| compound | space group | case | theory | remark | result | experiment |
|---|---|---|---|---|---|---|
| Nb2Ru3Co3 | No. 115 | - | MACE-MPA-0 (machine-learned potential) | - | energy of formation -0.13 eV per atom | - |
| Ni2GeSi | Pmm2 | +2% uniaxial strain along [100] | WC | - | volume 12.2 Å³ per atom | - |
| manganese disulfide (MnS2) | No. 58 | - | r²SCAN | not the ground state; doubtful: it includes the strain energy of another functional's geometry | energy of formation -0.57 eV per atom | MnS2 (Pa-3): formation enthalpy -210 kJ/mol (298 K, thermochemical tables) |
| MgZnO2 | R-3m | +1% uniaxial strain along [0001] | PBEsol | - | lattice constant a 2.995 Å; lattice constant c 29.64 Å; density 5.264 g/cm³; mean distance to the nearest neighbour 2.117 Å; shortest distance from Mg to its first shell of neighbours 2.101 Å; longest distance from Mg to its first shell of neighbours 2.118 Å | - |
| HgZnTe2 | No. 156 | - | PBE+D3 | - | volume 31.6 Å³ per atom | - |
| β-quartz germanium oxide | No. 180 | - | r²SCAN | - | computed smallest direct gap 3.736 eV | GeO2 (rutile, P42/mnm): band gap 4.68 eV |
| manganese selenate (MnSeO4) | No. 63 | - | r²SCAN+rVV10 | - | net moment 0.83 μB per atom | - |
| rock-salt SiC | Fm-3m | +3% biaxial strain in the (001) plane, other dimensions held | WC | - | computed band gap 0.00 eV | unstrained SiC (phase not stated): band gap 3.0 eV (indirect, at low temperature) |
| Ti3TaAl8 | No. 44 | +2% biaxial strain in the (010) plane | PBEsol | - | longest distance from Ta to its first shell of neighbours 3.103 Å; strain normal to the (010) plane -1.376 % | - |
| V4Ni4SnSi3 | P-43m | - | r²SCAN | doubtful | density of states within about 0.4 eV of the Fermi level 0.773 states/eV per atom; spin polarisation near the Fermi level 88.12 %; largest spin moment on one atom 1.556 μB | - |
| thallium tetrafluoroaluminate (TlAlF4) | No. 140 | - | r²SCAN | - | computed band gap 4.71 eV | - |
| CoPt2NiAl4 | No. 6 | - | SevenNet-l3i5 (machine-learned potential) | - | shear modulus (Hill average) 49.82 GPa; Young's modulus (Hill average) 136.1 GPa; Poisson's ratio (Hill average) 0.366; longitudinal speed of sound in a polycrystal 4.978 km/s; transverse speed of sound in a polycrystal 2.291 km/s; elastic Debye temperature 323.0 K | - |